At the HSE06 level, cubic AcAlO3 (#221) shows a calculated least direct gap of 5.60 eV, a density of 8.79 g/cm³ and an energy above competing phases of -96 meV/atom.

According to r2SCAN, monoclinic KPd2As2 (#12) has a phonon-limited resistivity at 300 K along the best direction of 28.39 μΩ cm, a ratio of the highest to the lowest resistivity by direction of 30.24, a phonon-limited resistivity at 77 K by Ziman's formula in r2SCAN of 9.10 μΩ cm, a rise of the phonon-limited resistivity with temperature at 300 K in r2SCAN of 0.35 % per K, a Drude lifetime of the electrons at 300 K in r2SCAN of 9.4 fs and a plasma energy in r2SCAN of 3.31 eV.

At the anisotropic Eliashberg theory in PBEsol level, tetragonal Au2BeGaPb (#129) shows a superconducting temperature by anisotropic Eliashberg theory of 4.7 K.

At the r2SCAN with independent particles and HSE06's gap, where absorption reaches 1 per μm level, tetragonal YAgS2 (#109) (remark: by direct transitions alone, 1.35 eV above the indirect gap) shows a photon energy at which absorption reaches 1 per μm of 3.23 eV.

At the r2SCAN+rVV10 level, BaCa3Te4 (P63/mmc) shows an electron effective mass of 0.49 electron masses.

At the r2SCAN level, orthorhombic TaPdAu (#40) shows a formation energy of -0.30 eV per atom.

According to r2SCAN+rVV10, chervetite (lead pyrovanadate) has a change of the mean refractive index with pressure of 16.75 10⁻³ per GPa, a largest stress-optic coefficient of 16.82 per TPa, a largest acousto-optic figure of merit for longitudinal sound of 22.7 10⁻¹⁵ s³/kg and a largest Brillouin figure n⁷p²/ρv of 459 10⁻⁹ m² s/kg.

At the r2SCAN level, SrGaGe (P-6m2) shows a width of the hyperbolic range of photon energy of 0.10 eV, a chroma C* of 12, a lightness L* of 68, a redness a* of -8, a yellowness b* of -8 and a least plasma energy over polarisations of 3.14 eV.

At the PBEsol with the coupling to phonons level, rhombohedral LuHfW3Re (#160) shows a Sommerfeld coefficient γ of 7.61 mJ/(mol K²).

According to a learned potential, at 300 K with vibrations, on a structure that the potential relaxed and DFT didn't, rhombohedral NiBi2Se (#166) has a volume at 300 K with vibrations by a learned potential of 24.13 Å³ per atom.

At the r2SCAN level, rhombohedral sodium gallate (#166) shows a volume of 10.2 Å³ per atom. Experimentally, NaGaO2 (Pna21) has a volume of 13.12 Å³/atom (diffraction).

At the r2SCAN level, monoclinic NaCa4Nb3S12 (#14) shows a magnetic moment of 0.00 μB per atom.

At the r2SCAN+rVV10, at 0 K, by one route level, Ge7Sb2Se10 (Cm) shows a spontaneous polarisation of 55.1 μC/cm².

According to r2SCAN, triclinic CsSb(CO3)F2 (#1) has a formation energy of -2.01 eV per atom.

At the r2SCAN+rVV10 level, rhombohedral K2Li2Th3P4 (#166) shows a formation energy of -1.15 eV per atom.

At the r2SCAN+rVV10 level, tetragonal Zr2Ni2GaSb (#115) shows a magnetic moment of 0.00 μB per atom.